In experiments on IrTe2 (C2/m), the band gap is 0 eV (a metal, no gap). Calculations on pyrite-type iridium ditelluride with r2SCAN+rVV10 yield a calculated band-gap energy of 0.00 eV.
With DFT-r2SCAN, we obtain for MnInSn (P4/nmm, No. 129) a calculated band-gap energy of 0.00 eV.
Calculations on TlUOBr4 (C2/m, No. 12) with r2SCAN+rVV10 yield a calculated band-gap energy of 1.51 eV.
Calculations on HfZn3Ga2 (P4/mmm, No. 123) with DFT-r2SCAN yield a calculated band-gap energy of 0.00 eV.
Calculations on Ca3BN3 (P4/mmm) with r2SCANh yield a calculated band-gap energy of 1.43 eV.
Calculations on Tl2Te5 (C2/m, No. 12) with DFT-HSE06 yield a calculated band-gap energy of 0.08 eV.
With r2SCANh, we obtain for TlVCl3 (P6_3/mmc, No. 194) a calculated band-gap energy of 3.27 eV.
Calculations on Tl3Al2F9 (P-3m1, No. 164) with DFT-HSE06 yield a calculated band-gap energy of 4.79 eV.